Task: estimate the HSE06 hybrid DFT result for Zr_Sc (site 2 of 3) in orthorhombic Sc₃Se₂ (space group Pnma) (1 in 24) (remark: doubtful: it includes the strain energy of another functional's geometry).
Answer: substitution energy E_sub 0.34 eV

Q: What does HSE06 hybrid DFT give for Sc substituting for Ge in GeSe2 (space group I-42d) (1 in 10)?
A: The calculated widest band gap in the vicinity of the Fermi level is 2.297 eV, the calculated highest occupied to lowest unoccupied eigenvalue gap is 0.000 eV, the total spin magnetic moment of the cell is 0.999 Bohr magnetons and the maximum site-projected spin moment is 0.087 Bohr magnetons.
When undoped GeSe2 (amorphous) is measured, the optical gap is 2.18 eV (298 K, Tauc gap).

Q: What does DFT (PBEsol) give for tetragonal NbNi₂Al (space group P4/mmm)?
A: The Debye characteristic temperature from elastic data is 475.7 K.
Experiment gives NbNi2Al (Fm-3m) a Debye temperature of 300 K (calorimetric, low-temperature specific heat).

Task: estimate the PET-OMat-S (machine-learned potential) result for Sn substituting for Sb in NpSb (space group Fm-3m) (1 in 16).
Answer: substitution energy E_sub 1.21 eV

Task: estimate the DFT (PBEsol) result for trigonal Pb₂SnSTe₂(11-20) (space group P3m1) (4.4 Å film).
Answer: surface formation energy 0.24 J/m²

Q: What does HSE06 hybrid DFT give for Ni_Cu (site 1 of 2) in orthorhombic tricopper silicide (Cu₃Si) (space group Pmmn) (1 in 24) (remark: doubtful: it includes the strain energy of another functional's geometry)?
A: The substitution energy E_sub is -0.49 eV.

Task: estimate the HSE06+D3 result for beta-lead(II) oxide (space group Pbcm).
Answer: me* 0.39 mₑ

Q: What does HSE06 hybrid DFT give for orthorhombic WAg(100) (space group Cmme) (6.3 Å film)?
A: The workfunction is 4.02 eV.

Q: What does SevenNet-0 (machine-learned potential) give for monoclinic MgBeHg₈S₄Se₆ (space group C2)?
A: The volume per atom is 27.4 Å³ per atom.

Q: What does HISS give for Zr_Sc (5-fold site) in monoclinic Sc₃AlO₆ (space group C2/m) (1 in 12)?
A: The calculated widest band gap in the vicinity of the Fermi level is 3.917 eV, the calculated highest occupied to lowest unoccupied eigenvalue gap is 2.095 eV, the total spin magnetic moment of the cell is 1 Bohr magnetons and the maximum site-projected spin moment is 0.416 Bohr magnetons.

Q: What does GW (G0W0 from r2SCAN) give for trigonal CsRbPtC₂ (space group P3m1)?
A: The calculated bandgap is 1.94 eV.

Q: What does HSEsol give for rhombohedral Sr₃Rh₂Zn (space group R-3c) (remark: doubtful: the average over energy may be far from the value at the Fermi level itself, and can even change the other way)?
A: The DOS within ~0.4 eV of EF is 0.356 states/eV per atom.

Q: What does SCAN+rVV10 give for the (100) surface of BaRu2O6 (space group Pbam) (9.0 Å film) (remark: doubtful: it includes the strain energy of another functional's geometry)?
A: The surface formation energy is 1.04 J/m².

Task: estimate the HSE06 hybrid DFT result for neutral V_Al (site 1 of 4) in trigonal Sr₃CaAl₈ (space group P3m1) (36-atom cell, from the pure elements) (remark: doubtful: it includes the strain energy of another functional's geometry).
Answer: defect formation energy 1.35 eV

Task: estimate the PBEsol+DMFT result for Y3RhIn3Ge2 (space group P-62m).
Answer: largest screened d-shell local moment in the paramagnetic phase 0.022 Bohr magnetons, maximum instantaneous local moment of a d shell 1.169 Bohr magnetons and ratio of the quasiparticle effective mass to the band mass 1.013

Q: What does MACE-MPA-0 (machine-learned potential) give for Na2IrO4 (space group C2/m)?
A: The Hill-averaged shear modulus GH is 17.67 GPa, the polycrystalline Young's modulus (Hill) is 48.47 GPa, the Voigt-Reuss-Hill Poisson ratio ν_VRH is 0.371, the longitudinal sound velocity vl (polycrystalline) is 3.913 km s⁻¹, the transverse acoustic velocity vT in polycrystalline form is 1.771 km s⁻¹ and the Debye characteristic temperature from elastic data is 254.7 K.

Q: What does DFT-LDA give for hexagonal Pt₂Sn₃ (space group P6₃/mmc)?
A: The DOS within ~0.4 eV of EF is 0.345 states/eV per atom.

Q: What does DFT (PBEsol) give for Mn_Pd in FeSi-type PdAl (1 in 32)?
A: The DOS within ~0.4 eV of EF is 0.261 states/eV per atom, the spin polarization ratio near the Fermi energy is -14.90 %, the total spin magnetic moment of the cell is 3.377 Bohr magnetons and the maximum site-projected spin moment is 3.125 Bohr magnetons.

Task: estimate the DFT-LDA result for Cu_Co (site 2 of 2) in tetragonal Co₃NiAl₄ (space group P4/mmm) (1 in 12) (remark: doubtful).
Answer: total spin magnetic moment of the cell 0.002 Bohr magnetons

Q: What does HISS give for Au_Zn (site 4 of 5) in orthorhombic Sr₂PtZn₇ (space group C222) (1 in 21)?
A: The DOS within ~0.4 eV of EF is 0.377 states/eV per atom.

Q: What does vdW-DF-cx give for orthorhombic HfPtZn(100) (space group Cmcm) (6.5 Å film)?
A: The calculated bandgap is 0.00 eV.

Q: What does r2SCAN+rVV10 give for Fe_V (site 1 of 4) in trigonal ZrTi₃V₈ (space group P3m1) (1 in 24)?
A: The DOS within ~0.4 eV of EF is 1.653 states/eV per atom.

Task: estimate the r2SCAN+rVV10+SOC result for hexagonal La₃Pt₂NiZn₃ (space group P-62m).
Answer: DOS within ~0.4 eV of EF 0.629 states/eV per atom

Task: estimate the r2SCAN+SOC result for cubic AuInSb(110) (space group F-43m) (11.8 Å film) (remark: doubtful: it includes the strain energy of another functional's geometry).
Answer: surface formation energy 0.38 J/m²

Q: What does DFT-LDA give for cubic KTlCl₂ (space group Fm-3m)?
A: The calculated minimum direct energy gap is 4.026 eV.

Q: What does r2SCAN+rVV10 give for Sn_W (site 1 of 3) in monoclinic ditungsten trinitride (W₂N₃) (space group Cm) (1 in 12)?
A: The substitution energy E_sub is 7.60 eV.

Task: estimate the DFT (PBEsol) result for tetragonal TiV₂N(100) (space group P4/nmm) (6.0 Å film).
Answer: DOS within ~0.2 eV of EF 1.133 states/eV per atom

Q: What does PBE0@PBE give for the (110) surface of zinc-blende AlAs (space group F-43m) (8.0 Å film)?
A: The ionization energy is 6.15 eV.
As measured, AlAs (F-43m) has an ionisation energy of 6 eV.

Q: What does HSE06 hybrid DFT give for neutral Nᵢ in tetragonal La₂Pt₂Pd₄B (space group I4/mmm) (36-atom cell)?
A: The DOS within ~0.4 eV of EF is 0.225 states/eV per atom.

Q: What does RPA@r2SCAN give for rhombohedral Mg₂AlGa₃O₈ (space group R-3m)?
A: The formation energy per atom is -2.66 eV/atom.

Task: estimate the r2SCAN meta-GGA result for monoclinic Cs₃KAg₂SbAs (space group Pm) (remark: doubtful).
Answer: me* 0.51 mₑ

Q: What does MGGAC give for orthorhombic RbO₄Br(100) (space group Pnma) (4.7 Å film)?
A: The electron affinity is 2.67 eV.